crystal  space group  system  functional  remark  result  experimental value
KLuO2  #194  applied [1-100]–[11-20] shear of +4.5%  B3PW91  -  computed VBM–CBM gap 5.60 eV  -
ordered Mg0.6Cd0.4O  #71  -  HSE06  -  computed lowest direct bandgap 3.362 eV  -
KRbAuBr3F  #6  -  PBEsol  -  θ_D from elastic constants 134.0 K  -
Hg3HfTi2N6  C2/m  -  PBEsol  without LO-TO splitting  highest-frequency Γ mode without LO–TO splitting 738 1/cm  -
NbRuMo  P3m1  -  MS-PBEl  -  computed VBM–CBM gap 0.00 eV  -
MgZn2O3  #71  -  DSH  -  computed VBM–CBM gap 2.68 eV  MgZn2O3 (alloy, P63mc): band gap = 3.99 eV (film, optical transmission)
ordered Cd0.8Zn0.2Te  #160  -  r²SCAN  -  effective mass of electrons 0.10 m₀  -
Cu6MgAl  P-6m2  -  rMS-RPBEl  doubtful  D(E) averaged from about 0.2 eV below to about 0.2 eV above E_F 0.331 states/eV per atom  -
ordered PbS0.8Se0.2  #160  -  MACE-MPA-0 (machine-learned potential)  -  C11 48.62 GPa; C12 44.38 GPa; C13 6.00 GPa; C33 19.40 GPa; C44 12.27 GPa  -
AuSiP2  #115  -  PBEsol  -  formation energy per atom -0.11 eV/atom  -
FePd2Cu  #123  -  r²SCAN  -  formation energy per atom -0.14 eV/atom  -
BeHgZn3S5  #160  -  r²SCAN  -  effective mass of electrons 0.23 m₀  -
YPdGa2  #166  -  HSE06  -  D(E) averaged from about 0.2 eV below to about 0.2 eV above E_F 0.343 states/eV per atom; Fermi-surface average of v_F 6.669 10⁵ m/s  -
RbKAu2SeS  Amm2  -0.5% biaxial strain in the (001) plane  r²SCAN  -  frequency of the lowest Γ-point optical mode (negative values denote imaginary frequencies) 29.33 1/cm; average high-frequency dielectric constant 4.373; long-wavelength index of refraction (isotropic average) 2.091  -
ordered Sr0.25Ca0.75Te0.5S0.5  #65  -  r2SCAN+D3(BJ)-ATM  -  volume 28.7 Å3/atom  -
Sr2YAgS4  #10  -  r²SCAN  -  effective mass of electrons 0.50 m₀  -